Simulation summary

1. ordered Hg0.2Zn0.8Te (R3m), at 1.5 GPa: Stillinger-Weber (force field) atomic volume 28.5 Å^3/atom
2. ZrTe (P-6m2), -1.5% uniaxial strain along [11-20]: r²SCAN atomic volume 24.1 Å^3/atom [lab value: unstrained ZrTe (P-6m2): volume = 23.68 Å³/atom (diffraction)]
3. TiW2 (Fd-3m): GGA-PBEsol density of states within about 0.2 eV of the Fermi energy 0.475 states/eV per atom, direction-averaged Drude plasma frequency 4.632 eV, ρ × λ (directional average) 15.08 10⁻¹⁶ Ω m²
4. TiTaC2 (P-3m1): DFT-LDA density of states within about 0.4 eV of the Fermi energy 0.267 states/eV per atom
5. MgBe5S2Te4 (P3m1), +3% uniaxial strain along [0001]: r²SCAN frequency of the lowest Γ-point optical mode (negative values denote imaginary frequencies) 34.75 cm⁻¹
6. NbRuRhAl (I-4m2): SevenNet-l3i5 (machine-learned potential) atomic volume 15.1 Å^3/atom
7. SrAl2S4 (I422), (110)-plane biaxial strain: +0.8%: r2SCAN+D3(BJ) strain energy 0.968 meV/atom, mean in-plane stress σ∥ (positive = tensile) 0.831 GPa
8. LiAg2NbSeS3 (Cm): GGA-PBEsol bulk elastic modulus 20 GPa
9. Mg2CdHgZnTe5 (Cm): GGA-PBEsol frequency of the lowest Γ-point optical mode (negative values denote imaginary frequencies) 25.54 cm⁻¹
10. LaNi2P2 (I4/mmm): HSE atomic volume 15.1 Å^3/atom [lab value: volume = 15.47 Å³/atom (diffraction)]
11. Sc4BiAs2Te (Cmmm): HSE density of states within about 0.4 eV of the Fermi energy 0.258 states/eV per atom, polycrystalline shear modulus in the Voigt-Reuss-Hill approximation 50.09 GPa, E_Hill 124.1 GPa, highest Γ-point phonon frequency of the simulation cell 280.1 cm⁻¹, Sc4Bi3Te–Sc4As3Te mixing energy (Cmmm endmembers as reference) 89.71 meV/atom, polycrystalline Poisson's ratio ν (Hill average) 0.238
12. Cu2InGaSe2S2 (Fmm2): PET-OMat-S (machine-learned potential) bulk elastic modulus 63 GPa
13. WMoRu4Ir2 (Amm2): r²SCAN density 15.71 g/cc, average nearest-neighbour interatomic distance 2.679 Å, lattice parameter a 4.351 Å, lattice parameter b 5.486 Å, length of lattice vector c 9.461 Å, mean distance between the iridium site and the 12 closest atoms 2.718 Å
14. α-B (R-3m): PET-OMAD-S (machine-learned potential) bulk elastic modulus 195 GPa [lab value: B (β, R-3m): bulk modulus = 170 GPa]
15. Rh2In2Sn (P-3m1), -3% biaxial strain in the (0001) plane: mBEEF (remark: doubtful) strain energy 28.04 meV/atom
16. HfIn2Ga (I-4m2): GGA-PBEsol density of states within about 0.2 eV of the Fermi energy 0.327 states/eV per atom, average vF 6.953 10⁵ m/s, polycrystalline shear modulus in the Voigt-Reuss-Hill approximation 49.11 GPa, E_Hill 125.4 GPa, C11 138.1 GPa, C12 93.58 GPa
17. Cd4Hg2Se2TeS3 (C2), at 2 GPa: r²SCAN (remark: without LO-TO splitting) highest phonon wavenumber at q = 0 (without LO–TO splitting) 284 cm⁻¹
18. LaAlSb2S6 (R3m): DD-r2SCANH computed band gap 1.60 eV
19. ordered Mg0.4Zn0.6S (R3m): HSE computed lowest direct band-gap energy E_dir 3.507 eV
20. In2Ga2AlAs5 (I-4m2): vdW-DF3-opt1 (remark: doubtful: the gap is so narrow that the bands may be crossed or inverted) computed lowest direct band-gap energy E_dir 0.068 eV
21. ScPt2Cd (I-4m2): GGA-PBEsol ρ × λ (directional average) 15.59 10⁻¹⁶ Ω m², ρλ perpendicular to the c-axis 14.87 10⁻¹⁶ Ω m², ρλ along the c-axis 17.25 10⁻¹⁶ Ω m², polycrystalline Poisson's ratio ν (Hill average) 0.344, polycrystalline longitudinal sound velocity 4.199 km s⁻¹, S-wave velocity of the polycrystalline material 2.047 km s⁻¹
22. CaLaRu4P4 (Cmmm): HSE12s atomic volume 16.7 Å^3/atom
23. CsGeH3 (R3m): r²SCAN CBM effective mass 0.95 m0
24. PtAgCu2 (P4mm): MACE-MPA-0 (machine-learned potential) polycrystalline shear modulus in the Voigt-Reuss-Hill approximation 44.44 GPa, E_Hill 120.1 GPa, C11 213.7 GPa, C12 72.36 GPa, C13 123.7 GPa, C33 147.5 GPa
25. Cu2HgSnS2Se2 (C2): SevenNet-l3i5 (machine-learned potential) bulk elastic modulus 58 GPa
26. ZrRu2In (Fm-3m): GGA-PBEsol bulk elastic modulus 196 GPa
27. ilmenite-type MgMnO3: r²SCAN (remark: not the ground state) heat of formation -2.46 eV atom⁻¹
28. ordered CdBr1.25Cl0.75 (Pm): r2SCAN+D3(BJ) CBM effective mass 0.32 m0
29. HfNbAg (P4/nmm): HSE heat of formation -0.06 eV atom⁻¹
30. Pb2SeBr2 (R-3m): r2SCAN+rVV10 atomic volume 32.5 Å^3/atom
31. Sr2CaS3 (P-3m1): M05 computed lowest direct band-gap energy E_dir 5.205 eV
32. NaLi2Sb (R3m): LDA+SOC computed band gap 0.30 eV